Formula & Space group & Case & Method & Remark & Workfunction [eV] & measured \\
\hline
VSe2 & P-3m1 & sheet, 2 layers & LDA & not the ground state; doubtful & 5.31 & VSe2 (P-3m1): work function 5 eV (film, 1 layer, 300 K, synchrotron photoemission) \\
TaB$_2$ (tantalum diboride) & - & film with its surfaces parallel to the (11$\bar{2}$0) planes, film thickness ~9 Å & PBEsol & - & 4.81 & - \\
Ta3Mo2 & Fmmm & (010) surface, 4.6 Å film & PBEsol & - & 4.69 & - \\
orthorhombic WRuO$_4$ & No. 65 & (0 1 0) slab, 13.7 Å thick layer & PBE & - & 5.39 & - \\
ScGe2SbS5 & P3m1 & sheet, 2 layers & rev-vdW-DF2 & doubtful & 6.60 & - \\
fcc cobalt & - & (0 0 1) slab, 10.4 Å thick layer & PBEsol & - & 4.78 & Co (fcc, Fm-3m): work function 5 eV \\
RhCo & Pmmn & (100) surface, 7.8 Å film & r2SCAN & doubtful & 4.49 & - \\
Ta$_6$C$_5$Si & - & film with its surfaces parallel to the (100) planes, ≈10-Å-thick layer, film plane {110} in the underlying cubic frame, outermost Ta exchanged for Nb & PBEsol & - & 3.78 & - \\
monoclinic ordered Zr$_{0.5}$Ti$_{0.5}$GeSi & No. 5 & (1 0 0) slab, 4.4 Å thick layer & r2SCAN & - & 3.99 & - \\
NiAs-type IrSn & - & (10$\bar{1}$0) slab, 6.9 Å thick layer & PBE & - & 4.37 & - \\
tetragonal LaPt$_2$GeSi & No. 129 & (1 0 0) slab, 4.4 Å thick layer & PBE & - & 4.08 & - \\
orthorhombic ordered W$_{0.5}$Mo$_{0.5}$ & No. 65 & (0 1 0) slab, 4.5 Å thick layer & optB88-vdW & - & 4.39 & - \\
rhombohedral ordered In$_{0.5}$Ga$_{0.5}$N & No. 166 & (11$\bar{2}$0) slab, 4.7 Å thick layer & r2SCAN & - & 4.84 & - \\
cubic AuIn$_2$ & No. 225 & (1 1 1) slab, 11.3 Å thick layer & PBEsol & - & 4.11 & - \\
YMnAl & - & (100) film, about 10 Å thick (on the ordered crystal's own axes), with As for the outermost Al & PBEsol & doubtful & 3.38 & - \\
ordered Hf$_{0.5}$Zr$_{0.5}$S$_{1.5}$Se$_{0.5}$ & - & P-for-S substitution (PS) (site 1 of 3) in a sheet, x_P = 8.33% & LDA & doubtful: the k-mesh, or the interpolation on it, may be too coarse & 6.31 & - \\
Au$_2$Al & - & film with its surfaces parallel to the (001) planes, film thickness ~9 Å & PBEsol & - & 4.82 & - \\
tetragonal AgCuIn$_4$ & No. 97 & (1 0 0) slab, 6.8 Å thick layer & revPBE & - & 3.83 & - \\
trigonal HfSeTe & No. 156 & 2D form, 1-layer slab & rev-vdW-DF2 & doubtful & 5.01 & - \\
orthorhombic Ag$_2$Cd & No. 71 & (0 0 1) slab, 9.0 Å thick layer & vdW-DF-cx & - & 4.36 & - \\
Cu2GeSe4 & I-42m & (101) surface, 14.3 Å film & LDA & - & 5.61 & - \\
tetragonal YNi$_2$B$_2$C (yttrium nickel borocarbide) & No. 139 & (1 0 0) slab, 5.3 Å thick layer & PBE & - & 4.04 & - \\
δ-Al$_3$Ni$_2$ & - & (0001) slab, 4.9 Å thick layer & PBEsol & - & 4.42 & - \\
1T-titanium diselenide & - & 2D form, 2 ML & LDA & doubtful & 5.62 & - \\